Simulation summary

At the hybrid DFT (HSE06) level, Au2CuGe4 (R-3m, #166) (remark: without LO-TO splitting) shows a highest zone-center phonon frequency of 222 cm⁻¹.

According to PET-OMat-S (machine-learned potential), B2Al2AsSb3 (Fmm2, #42) (remark: without LO-TO splitting) has a highest zone-center phonon frequency of 525 cm⁻¹.

According to PET-OMAD-S (machine-learned potential), Ca3YTe4 (Cmmm, #65) (remark: without LO-TO splitting) has a highest zone-center phonon frequency of 206 cm⁻¹.

According to HSE06+D3, CO2 (Pnma, #62) (remark: without LO-TO splitting) has a highest zone-center phonon frequency of 2479 cm⁻¹. As measured, CO2 (alpha-CO2 (cubic), Pa-3) has a highest zone-centre phonon of 2344 cm⁻¹ (film, 65 K, infrared transmission spectroscopy).

According to SevenNet-l3i5 (machine-learned potential), Cs2UO4 (Cmmm, #65) (remark: without LO-TO splitting) has a highest zone-center phonon frequency of 677 cm⁻¹.

According to EAM (force field), Au4Cu3 (Immm, #71) (remark: doubtful: it relaxed to a cell whose proportions differ from the given one's by over 8%; without LO-TO splitting) has a highest zone-center phonon frequency of 186 cm⁻¹.

At the DFT (LDA) level, Ti3WRu3Co (P4mm, #99) (remark: doubtful; without LO-TO splitting) shows a highest zone-center phonon frequency of 354 cm⁻¹.

At the PET-OMat-S (machine-learned potential) level, CaCoNiSn2 (I-4m2, #119) (remark: without LO-TO splitting) shows a highest zone-center phonon frequency of 231 cm⁻¹.

According to MACE-MPA-0 (machine-learned potential), Re3SnS4Te4 (R3m) (remark: without LO-TO splitting) has a highest zone-center phonon frequency of 365 cm⁻¹.

According to PET-OMat-S (machine-learned potential), V5In4 (I4/mmm, #139) (remark: without LO-TO splitting) has a highest zone-center phonon frequency of 289 cm⁻¹.

At the MACE-MPA-0 (machine-learned potential) level, CsRb3Mn2Sb4 (Amm2, #38) (remark: without LO-TO splitting) shows a highest zone-center phonon frequency of 206 cm⁻¹.

At the DFT (PBEsol) level, InPS2 (R-3m) (remark: without LO-TO splitting) shows a highest zone-center phonon frequency of 299 cm⁻¹.

According to PET-OMat-S (machine-learned potential), Mn4GeTe5 (R-3m, #166) (remark: not the ground state; without LO-TO splitting) has a highest zone-center phonon frequency of 171 cm⁻¹.

At the PET-OMat-S+D3(BJ) (machine-learned potential) level, C3H20N4O10 (Fmm2) (at 4 GPa) (remark: without LO-TO splitting) shows a highest zone-center phonon frequency of 3390 cm⁻¹.

At the DFT (PBEsol) level, Cu8Ga (I4/mmm, #139) (remark: without LO-TO splitting) shows a highest zone-center phonon frequency of 226 cm⁻¹.

According to DFT (r2SCAN), RbZn4As3 (P4/mmm) (remark: without LO-TO splitting) has a highest zone-center phonon frequency of 232 cm⁻¹.

At the PET-OMat-S (machine-learned potential) level, Ti6MnSb2 (P-62m, #189) (remark: without LO-TO splitting) shows a highest zone-center phonon frequency of 276 cm⁻¹.

At the DFT (PBEsol) level, Na2HgSiS3Se (Cm) (remark: without LO-TO splitting) shows a highest zone-center phonon frequency of 534 cm⁻¹.

According to DFT (r2SCAN), Ni3N2 (R-3c, #167) (remark: without LO-TO splitting) has a highest zone-center phonon frequency of 520 cm⁻¹.

According to MACE-MPA-0 (machine-learned potential), Ba2IrZnO6 (Fm-3m, #225) (remark: without LO-TO splitting) has a highest zone-center phonon frequency of 657 cm⁻¹.

According to PET-OMat-S (machine-learned potential), PdNi2Sn (P4/mmm, #123) (remark: without LO-TO splitting) has a highest zone-center phonon frequency of 236 cm⁻¹.

At the DFT (r2SCAN) level, C3H9Br2IS (C2/c, #15) (at 4 gigapascals) (remark: without LO-TO splitting) shows a highest zone-center phonon frequency of 3231 cm⁻¹.

According to SevenNet-l3i5 (machine-learned potential), YLuAg4O8 (I-4) (remark: without LO-TO splitting) has a highest zone-center phonon frequency of 522 cm⁻¹.

According to MACE-MPA-0 (machine-learned potential), Cu4Sn2Te5S (Cm, #8) (remark: without LO-TO splitting) has a highest zone-center phonon frequency of 244 cm⁻¹.